r2SCAN+U run on Tl2ScCrF6 (I4/mmm) finished: largest atomic moment = 3.46 μB, magnetisation = 0.00 T, lead of parallel spins over the best other order = -21 meV per magnetic atom
r²SCAN run on double perovskite BaNdMn2O6 (remark: 4f moments left out) finished: largest atomic moment = 2.97 μB, magnetisation = 0.70 T, size of the spin polarisation at Fermi level = 100 %, lead of parallel spins over the best other order = 22 meV per magnetic atom
r²SCAN run on NiMnS2 (R-3m) finished: largest atomic moment = 4.19 μB, magnetisation = 0.56 T, lead of parallel spins over the best other order = 2 meV per magnetic atom
r2SCAN+rVV10 run on MnSb2O6 (P-31m) finished: largest atomic moment = 4.30 μB, magnetisation = 0.00 T, lead of parallel spins over the best other order = -6 meV per magnetic atom [experiment: saturation moment per atom = 0.5444 μB (powder, in a saturating field, 2.4 K, pulsed-field magnetisation up to 25 T); MnSb2O6 (P321): ordered moment = 4.12 μB (for Mn, 6 K, neutron powder diffraction)]
r²SCAN run on Pd2MnGe (P63/mmc) finished: largest atomic moment = 4.28 μB, magnetisation = 0.00 T, size of the spin polarisation at Fermi level = 0.0 %, lead of parallel spins over the best other order = -5 meV per magnetic atom [experiment: Pd2MnGe (L2_1, Fm-3m): saturation moment per atom = 0.8 μB (additional phase present)]
r2SCAN+U run on Sr3Fe2W2O12 (P-4) finished: largest atomic moment = 4.03 μB, magnetisation = 0.00 T, lead of parallel spins over the best other order = -13 meV per magnetic atom
r²SCAN run on Cr3Hf4S8 (C2/m) finished: largest atomic moment = 3.49 μB, magnetisation = 0.51 T, size of the spin polarisation at Fermi level = 16 %, lead of parallel spins over the best other order = 9 meV per magnetic atom
r²SCAN run on LuThFe4 (F-43m) finished: largest atomic moment = 2.50 μB, magnetisation = 0.90 T, size of the spin polarisation at Fermi level = 55 %, lead of parallel spins over the best other order = 88 meV per magnetic atom
r2SCAN+U+rVV10 run on Ca2Mn3O8 (C2/m) (remark: the magnetic order is undecided) finished: largest atomic moment = 2.63 μB, magnetisation = 0.71 T, lead of parallel spins over the best other order = 0.0 meV per magnetic atom [experiment: ordered moment = 2 μB (for Mn, 4 K, neutron powder diffraction)]
r2SCAN+rVV10 run on CuMnSeI (P3m1) finished: largest atomic moment = 4.17 μB, magnetisation = 0.00 T, lead of parallel spins over the best other order = -104 meV per magnetic atom
r²SCAN run on TlCuMnSe2 (I-4m2) finished: largest atomic moment = 4.06 μB, magnetisation = 0.00 T, lead of parallel spins over the best other order = -140 meV per magnetic atom
r²SCAN run on Ba2CrZn2As2O2 (I4/mmm) finished: largest atomic moment = 2.96 μB, magnetisation = 0.00 T, lead of parallel spins over the best other order = -100.3 meV per magnetic atom
r²SCAN run on Fe3Co2 (R-3m) finished: largest atomic moment = 3.00 μB, magnetisation = 2.47 T, size of the spin polarisation at Fermi level = 38 %, lead of parallel spins over the best other order = 231 meV per magnetic atom [experiment: Co0.4Fe0.6 (alloy): saturation magnetisation = 2.43 T (film, electrodeposited with boron reducer, annealed at 200 C)]
r²SCAN run on LiYbSi2O6 (C2/c) finished: largest atomic moment = 0.94 μB
r²SCAN run on PaBeGe (I41md) finished: largest atomic moment = 0.47 μB, magnetisation = 0.14 T, size of the spin polarisation at Fermi level = 40 %, lead of parallel spins over the best other order = 9 meV per magnetic atom
r2SCAN+U run on NaScV3O5 (P2/m) finished: largest atomic moment = 2.19 μB, magnetisation = 0.00 T, lead of parallel spins over the best other order = -276 meV per magnetic atom
r²SCAN run on U2OsB6 (Pbam) finished: largest atomic moment = 1.64 μB, magnetisation = 0.00 T, size of the spin polarisation at Fermi level = 0.0 %, lead of parallel spins over the best other order = -28 meV per magnetic atom
r²SCAN run on NiCo2O2(BO3) (P2/m) (remark: the magnetic order is undecided) finished: largest atomic moment = 2.45 μB, magnetisation = 0.15 T, size of the spin polarisation at Fermi level = 49 %
r²SCAN run on chromium trifluoride (CrF3) (R-3c) finished: largest atomic moment = 2.37 μB, magnetisation = 0.00 T, lead of parallel spins over the best other order = -12.6 meV per magnetic atom [experiment: ordered moment = 3 μB (rhombohedral VF3 type, for Cr, neutron diffraction)]
r²SCAN run on Mn6Au2Sn (Fmmm) finished: largest atomic moment = 3.91 μB, magnetisation = 0.00 T, size of the spin polarisation at Fermi level = 0.0 %, lead of parallel spins over the best other order = -164 meV per magnetic atom
r2SCAN+U run on LiV2O4 (Imma) finished: largest atomic moment = 1.38 μB, magnetisation = 0.50 T, lead of parallel spins over the best other order = 5 meV per magnetic atom
r²SCAN run on U4HfN5 (I4/mmm) finished: largest atomic moment = 1.32 μB, magnetisation = 0.00 T, size of the spin polarisation at Fermi level = 0.0 %, lead of parallel spins over the best other order = -4.7 meV per magnetic atom
r2SCAN+U run on Li3FeMoO5 (P21) finished: largest atomic moment = 3.89 μB, magnetisation = 0.00 T, lead of parallel spins over the best other order = -74 meV per magnetic atom
r²SCAN run on LiGdIn (P63/mmc) finished: largest atomic moment = 7.40 μB, magnetisation = 1.28 T, size of the spin polarisation at Fermi level = 18 %, lead of parallel spins over the best other order = 49 meV per magnetic atom
r2SCAN+U run on ordered Fe2Ge0.25Si0.75O4 (P-4m2) finished: largest atomic moment = 3.49 μB, magnetisation = 0.00 T, lead of parallel spins over the best other order = -3.3 meV per magnetic atom
r2SCAN+rVV10 run on RbFeOBr2 (Pbcm) finished: largest atomic moment = 3.40 μB, magnetisation = 0.00 T, lead of parallel spins over the best other order = -364 meV per magnetic atom
r2SCAN+rVV10 run on SrMn2Sb2 (I4/mmm) finished: largest atomic moment = 4.08 μB, magnetisation = 0.00 T, lead of parallel spins over the best other order = -304 meV per magnetic atom
r²SCAN run on BaCoOS (Cmcm) finished: largest atomic moment = 2.19 μB, magnetisation = 0.00 T, lead of parallel spins over the best other order = -124 meV per magnetic atom [experiment: ordered moment = 2.75 μB (orthorhombic, BaZnSO type, for Co, neutron powder diffraction)]
r²SCAN run on Li4Ni3AlO8 (C2/m) finished: largest atomic moment = 0.95 μB, magnetisation = 0.27 T, size of the spin polarisation at Fermi level = 100 %
r²SCAN run on GdNi8BeSi4 (I4/mcm) (remark: the magnetic order is undecided) finished: largest atomic moment = 7.07 μB, magnetisation = 0.00 T, size of the spin polarisation at Fermi level = 0.0 %, lead of parallel spins over the best other order = -1 meV per magnetic atom
r2SCAN+U run on MnCrTcO6 (P42nm) finished: largest atomic moment = 2.64 μB, magnetisation = 0.00 T, lead of parallel spins over the best other order = -44 meV per magnetic atom
r2SCAN+U run on cubic double perovskite Sr2MnTeO6 finished: largest atomic moment = 4.13 μB, magnetisation = 0.00 T, lead of parallel spins over the best other order = -44 meV per magnetic atom